## Fe2Co2Al (01-18) [R-3m, #166]
r2SCAN meta-GGA results
work function: 4.44 eV

## MgZnNiMnTi4O12 [P1, #1]
r2SCAN+U results
formation energy: -2.81 eV/atom

## tetragonal Fe3B (110) [I-4, #82]
r2SCAN meta-GGA results
surface energy γ: 2.34 J m-2

## La8GeAs5 [I-4, #82]
r2SCAN+rVV10 results
total magnetic moment per atom: 0.00 μB/atom

## zinc-blende InBi
r2SCAN+rVV10 results
calculated density: 7.10 g cm⁻³
energy relative to competing phases: -39 meV per atom
cohesive energy (E_coh): 2.64 eV/atom
DOS at the Fermi level: 0.02 per eV per atom

## Dy2OsGa3 [P63/mmc, #194]
r2SCAN meta-GGA results
bulk elastic modulus: 118 GPa

## NiSnF6 [R-3]
r2SCAN+U results
maximum on-site magnetic moment: 1.76 Bohr magnetons
saturation magnetic polarisation Js: 0.00 T
energy of the lowest non-ferromagnetic order relative to the ferromagnetic state: -1.2 meV per magnetic atom

## Fe9Ga [R-3m]
r2SCAN meta-GGA results
bulk elastic modulus: 173 GPa

## YSb3S6 [P21/m, #11]
derived from G₀W₀@HSE06 results
G0W0 correction to the HSE06 band gap: 0.35 eV

## MgCdZn2S4 [I-42m]
HSE06 hybrid DFT results
calculated lowest direct bandgap: 3.22 eV
calculated band-gap energy (incl. SOC): 3.19 eV

## NiVO4 [C2/m, #12]
HSE06 hybrid DFT results
calculated bandgap energy: 0.98 eV

## KMgAs [P4/nmm]
the RPA on a second structure type (on r2SCAN's orbitals) results
RPA relative energy of the half-Heusler phase: 382 meV per atom

## V6C5 [P3112]
r2SCAN meta-GGA results
bulk elastic modulus: 250 GPa

## Rb2PbSe2 [P21/c, #14]
a learned potential, harmonic, on a structure that the potential relaxed and DFT didn't results
frequency of the softest zone-centre optic mode with a machine-learning interatomic potential (negative when imaginary): 10 1/cm
MLIP highest zone-center phonon frequency without the non-analytical correction: 177 1/cm
MLIP-predicted frequency of the softest cell-doubling mode (negative for an unstable mode): 9 1/cm
most negative phonon frequency (MLIP, 0 if no imaginary modes): 0 1/cm
highest phonon wavenumber calculated with a machine-learning force field: 179 1/cm
average phonon frequency from a machine-learning interatomic potential: 87 1/cm

## Li2HgCl4 [I-42m]
r2SCAN+rVV10 results
formation energy: -1.52 eV/atom

## Li3FeIn2O6 [C2/m, #12]
r2SCAN+U results
formation energy: -1.96 eV/atom

## Zr6Ni2N [C2/m]
r2SCAN meta-GGA results
total magnetic moment per atom: 0.00 μB/atom

## ordered AgIn0.5Al0.5Te2 [I-4, #82]
r2SCAN+rVV10 results
volume per atom: 31.9 A^3/atom

## ZrSnO4 [Cmmm]
r2SCAN meta-GGA results
rigidity modulus: 98 GPa
modulus of elasticity in tension: 254 GPa

## Ti2Be3Ga [R-3m, #166]
r2SCAN meta-GGA results
calculated density: 4.41 g cm⁻³
energy relative to competing phases: -1 meV per atom
cohesive energy (E_coh): 4.28 eV/atom
DOS at the Fermi level: 0.17 per eV per atom

## ilmenite KSbO3
r2SCAN+rVV10 results
calculated bandgap energy: 3.62 eV

## In3AlF6 [Immm]
AFQMC on cohesion (against r2SCAN) results
AFQMC correction to the cohesive energy: 0.04 eV/atom

## ordered Sb2Se2.625S0.375 [P-1, #2]
HSE06 hybrid DFT results
calculated lowest direct bandgap: 1.53 eV

## CaCoIn5 [P4/mmm, #123]
r2SCAN meta-GGA results
rigidity modulus: 35 GPa
modulus of elasticity in tension: 86 GPa

## chalcopyrite BeSnP2
r2SCAN+rVV10 results
bulk elastic modulus: 81 GPa

## Mo2O3 [R-3c, #167]
r2SCAN meta-GGA results
total magnetic moment per atom: 0.00 μB/atom

## Li2MgZnN2 [R3m]
HSE06 hybrid DFT results
calculated lowest direct bandgap: 2.63 eV

## Ti5TaN6 [C2/m, #12]
r2SCAN meta-GGA results
volume per atom: 9.7 A^3/atom

## anilite Cu7S4
r2SCAN+rVV10 results
bulk elastic modulus: 94 GPa

## KSbB2O6 [Cc, #9]
the RPA on the volume (on r2SCAN's orbitals) results
RPA atomic volume: 12.19 A^3/atom
experiment: volume = 12.15 Å³/atom (293 K, diffraction)

## OsSbS [P21/c, #14]
HSE06 hybrid DFT results
calculated bandgap energy: 1.93 eV
experiment: band gap = 1.2 eV (thermal gap, from data above 700 K, resistivity vs temperature)

## BaV10O15 [Cmce, #64]
r2SCAN+U results
volume per atom: 10.8 A^3/atom
experiment: volume = 10.47 Å³/atom (diffraction)